DFT results

Sc2CaTe4 [Cmcm, No. 63] by r2SCAN+rVV10 → volume per atom 30 Å³/atom
Mn3CoPd12 [P4/mmm] by DFT-r2SCAN → volume per atom 15 Å³/atom
Ni9MnLa2 [Cmmm, No. 65] by DFT-r2SCAN → volume per atom 14 Å³/atom
Al2Au10Ba [Fmmm, No. 69] by DFT-r2SCAN → volume per atom 19 Å³/atom
Cr3MnCu2O8 [R-3m, No. 166] by r2SCAN+U → volume per atom 10 Å³/atom
Zn8Cu3La3 [Immm, No. 71] by DFT-r2SCAN → volume per atom 19 Å³/atom
K3Os(SO2)(CN)4·H2O [P-1, No. 2] by r2SCAN+rVV10 → volume per atom 15 Å³/atom [experiment: volume 15.71 Å³/atom (293 K, diffraction)]
C8H8BrNO [P-1] by r2SCAN+rVV10 → volume per atom 10 Å³/atom